formula; symmetry; system; expt.; functional; result
cubic Pt3Lu; #221; lattice fixed to that of ScPt3; -; DFT-PBEsol; "N(E) within ~0.2 eV of EF 0.639 states/eV per atom; Fermi-surface average of vF 4.156 10⁵ m/s"
cubic SnCuSc; #216; -; -; DFT (r2SCAN); N(E) within ~0.2 eV of EF 0.141 states/eV per atom
orthorhombic Cu2Ni; #71; -; -; DFT (r2SCAN); "N(E) within ~0.2 eV of EF 0.522 states/eV per atom; Fermi-surface average of vF 5.063 10⁵ m/s"
trigonal SnAgAuIn; #156; lattice fixed to that of InAuPdSn; -; DFT-PBEsol; "N(E) within ~0.2 eV of EF 0.295 states/eV per atom; Fermi-surface average of vF 11.22 10⁵ m/s; free-carrier plasma energy averaged over all directions 7.248 eV; Drude ħω_p (ab-plane component) 7.731 eV; ħω_p,c 6.169 eV; orientation-averaged ρλ product 11.32 10⁻¹⁶ Ω m²"
cubic Zn3V; #221; at 4 gigapascals; -; DFT (LDA); "N(E) within ~0.2 eV of EF 0.437 states/eV per atom; Fermi-surface average of vF 3.933 10⁵ m/s"
cubic tungsten (W); #229; +2% biaxial strain parallel to (111), zero out-of-plane strain; "W (Im-3m): product of resistivity and mean free path = 10.1 10⁻¹⁶ Ω m² (film, by Fuchs' model, Fuchs-Sondheimer fit of resistivity against thickness); unstrained W (Im-3m): plasma energy = 7 eV (infrared surface-wave interferometry), plasma energy = 6.41 eV (Drude fit by eye to infrared optical constants)"; DFT (LDA); "N(E) within ~0.2 eV of EF 0.476 states/eV per atom; Fermi-surface average of vF 7.981 10⁵ m/s; free-carrier plasma energy averaged over all directions 7.671 eV; Drude ħω_p (ab-plane component) 7.625 eV; ħω_p,c 7.763 eV; orientation-averaged ρλ product 8.050 10⁻¹⁶ Ω m²"
orthorhombic GaCa; #63; lattice fixed to that of CaSi; -; DFT (r2SCAN); "N(E) within ~0.2 eV of EF 0.617 states/eV per atom; Fermi-surface average of vF 4.484 10⁵ m/s; free-carrier plasma energy averaged over all directions 4.219 eV; orientation-averaged ρλ product 14.71 10⁻¹⁶ Ω m²"
tetragonal dizirconium silicide (Zr2Si); #140; -; -; DFT (r2SCAN); N(E) within ~0.2 eV of EF 0.440 states/eV per atom
D022 titanium trialuminide; -; -; -; DFT-PBE; "N(E) within ~0.2 eV of EF 0.436 states/eV per atom; Fermi-surface average of vF 4.607 10⁵ m/s"
NbCu3; Pm-3m; on the lattice of NbZn3; -; DFT-PBEsol; "N(E) within ~0.2 eV of EF 1.822 states/eV per atom; Fermi-surface average of vF 1.930 10⁵ m/s; highest spin magnetic moment among all atomic sites 0.000 μB"
α-tin; -; at 4 gigapascals; "Sn (Fd-3m) at ambient pressure: C11 = 69 GPa (semiconducting form), C44 = 36.2 GPa (inelastic neutron scattering); Sn (I41/amd) at ambient pressure: shear modulus = 21 GPa, Young's modulus = 55 GPa (polycrystal, rolled); Sn (gray tin, Fd-3m) at ambient pressure: C12 = 29.3 GPa"; DFT-PBEsol; "N(E) within ~0.2 eV of EF 0.039 states/eV per atom; Voigt–Reuss–Hill shear modulus 22.13 GPa; Young's modulus (Voigt–Reuss–Hill average) 59.18 GPa; single-crystal elastic constant C11 80.89 GPa; single-crystal elastic constant C12 50.36 GPa; single-crystal elastic constant C44 28.39 GPa"
tetragonal AlMo2Ti; #123; -; -; AM05; "N(E) within ~0.2 eV of EF 0.709 states/eV per atom; Fermi-surface average of vF 3.894 10⁵ m/s"